Calculated properties

When AlGaN2 [P3m1] (1 + 1 superlattice) is calculated with PBE, the mean high-frequency relative permittivity is 5.078, the orientationally averaged refractive index in the long-wavelength limit is 2.253 and the linear birefringence (e-ray index minus o-ray index) is 0.035. In experiments on Al0.5Ga0.5N (alloy, P63mc), the electronic permittivity is 4.4 (film, in the basal plane, infrared ellipsometry).